B1 SrS
functional: LDA
volume: 26.0 A^3/atom
expt.: volume 27.27 Å³/atom (diffraction)

B3 AlAs, +2% biaxial strain in the (111) plane, other dimensions held
functional: PBEsol
avg. NN distance r$_{NN}$: 2.478 angstrom
shortest bond length from As to its first coordination sphere: 2.478 angstrom
distance from arsenic to the furthest atom in its first coordination sphere: 2.498 angstrom

hcp Lu
functional: PBEsol
remark: without LO-TO splitting
maximum zone-center phonon frequency (no LO-TO splitting): 126 cm-1

delafossite CuInO2 (R-3m), at 3 GPa
functional: PBEsol
a: 3.262 angstrom
unit-cell parameter c: 17.24 angstrom
mass per unit volume: 6.593 g cm⁻³
avg. NN distance r$_{NN}$: 1.901 angstrom
shortest bond length from In to its first coordination sphere: 2.161 angstrom
distance from indium to the furthest atom in its first coordination sphere: 2.161 angstrom
expt.: CuInO2 (3-layer polytype, R-3m) at ambient pressure: a = 3.29, c = 17.39 Å (powder)

zinc-blende InP (F-43m), +1.2% uniaxial strain along [110]
functional: PBEsol
ν (Hill average): 0.288
longitudinal wave velocity of the polycrystalline aggregate: 4.776 km/s
S-wave velocity of the polycrystalline material: 2.605 km/s
θ$_D$ from the mean sound velocity: 294.0 K
expt.: unstrained InP (F-43m): Poisson's ratio 0.292 (isotropic average of measured elastic constants), Debye temperature 321 K; unstrained InP (zincblende, F-43m): longitudinal speed of sound 5.13 km/s (300 K), transverse speed of sound 3.103 km/s (300 K, one of two shear modes)

W3Ta (P42/mmc)
functional: EAM (force field)
G$_{VRH}$: 110.7 GPa
Hill-averaged Young's modulus: 287.9 GPa
C$_{11}$: 436.4 GPa
C$_{12}$: 128.3 GPa
C$_{13}$: 137.6 GPa
C$_{33}$: 488.4 GPa

fcc Cu, +1.5% biaxial strain in the (001) plane
functional: PBEsol
phonon-limited basal-plane resistivity at 300 K: 1.703 μΩ cm
phonon-limited resistivity along the c axis at 300 K: 1.722 μΩ cm
EPC constant λ: 0.121
electronic mean free path ℓ at 300 K: 39.58 nm
expt.: unstrained Cu (Fm-3m): electron–phonon coupling constant 0.08 (femtosecond pump-probe reflectivity); unstrained Cu (fcc, Fm-3m): resistivity 1.72 μΩ cm (293 K), resistivity 1.7 μΩ cm (bulk)

perovskite KTaO$_3$, +1.5% biaxial strain in the (001) plane
functional: rev-vdW-DF2
strain energy: 8.439 meV per atom
average of the two in-plane principal stresses (tension taken as positive): 6.764 GPa

B2 RhAl (Pm-3m)
functional: PBEsol
a: 2.972 angstrom
mass per unit volume: 8.216 g cm⁻³
avg. NN distance r$_{NN}$: 2.574 angstrom
shortest bond length from Rh to its first coordination sphere: 2.574 angstrom
distance from rhodium to the furthest atom in its first coordination sphere: 2.574 angstrom
expt.: a = 2.99 Å (CsCl type), density 8.1 g/cm³ (X-ray)

LiBaAs (P-6m2)
functional: LDA
electron band mass: 0.12 m_e

TiCl$_2$ (Fm-3m)
functional: revPBE
maximum local spin moment: 1.502 μ_B

rock-salt ZrC (Fm-3m)
functional: PBEsol
a: 4.671 angstrom
mass per unit volume: 6.728 g cm⁻³
avg. NN distance r$_{NN}$: 2.336 angstrom
avg. distance from Zr to its 6 NNs: 2.336 angstrom
expt.: a = 4.689 Å (NaCl type), density 6730 kg/m³, or 6.73 g/cm³

wurtzite BP (P63mc)
functional: GW (G0W0@PBEsol)
calculated smallest valence-to-conduction band gap at the same k-point: 3.589 eV
expt.: BP (F-43m): smallest direct gap 4.25 eV (film, photo- and electroreflectance)

MgCN$_2$ (R-3m), -1.2% biaxial strain in the (0001) plane
functional: r2SCAN
hole conductivity effective mass (directional harmonic mean): 1.147 m_e
strain energy: 2.195 meV per atom
average of the two in-plane principal stresses (tension taken as positive): -2.371 GPa

Sr2PdSe3 (Immm)
functional: AM05
calculated energy band gap: 0.00 eV

Sr4SO3 (Pm-3m)
functional: PET-OMAD-S (machine-learned potential)
remark: doubtful: the cell and its end members may not have kept one structure
mixing energy relative to SrO and SrS in the Fm-3m structure: 215.4 meV per atom